At the PET-OMAD-S (machine-learned potential) level, wurtzite BP shows a volume of 11.6 A^3/atom. As measured, BP (F-43m) has a volume of 11.68 Å³/atom (diffraction).

At the DFT (PBE) level, Fe3GaO6 [R3, rhombohedral] shows a volume of 10.2 A^3/atom.

According to DFT (PBE), NbP [I41md] (-1% biaxial strain in the (001) plane) has a volume of 15.8 A^3/atom.

According to rigid-ion Morse (force field), Sc2O3 [R3m, rhombohedral] (-1.2% [11-20] uniaxial strain) has a volume of 12.6 A^3/atom. In the lab, unstrained Sc2O3 (Ia-3) shows a volume of 11.89 Å³/atom (296 K, diffraction).

At the DFT (PBEsol) level, AlInGa2S6 [R3, rhombohedral] shows a volume of 18.8 A^3/atom.

At the DFT (PBEsol) level, hcp Ta shows a volume of 18.2 A^3/atom. When Ta (P-421m) is measured, the volume is 18.41 Å³/atom (diffraction).

According to DFT (PBEsol), CoCu [P-6m2, hexagonal] has a volume of 10.9 A^3/atom.

According to DFT (PBE), PtAuNi2Si2 [P3m1, trigonal] has a volume of 14.2 A^3/atom.

At the DFT (PBEsol) level, Bi2TiAlO6 [Amm2, orthorhombic] shows a volume of 11.8 A^3/atom.

At the EAM (force field) level, FeCoPt2 [Cmmm, orthorhombic] shows a volume of 12.8 A^3/atom.

According to DFT (PBE), fluorite-type CrH2 (remark: not the ground state) has a volume of 5.8 A^3/atom.

At the r²SCAN+rVV10 level, TiWN2 [R-3m, rhombohedral] (at a pressure of 6 GPa) shows a volume of 9.6 A^3/atom.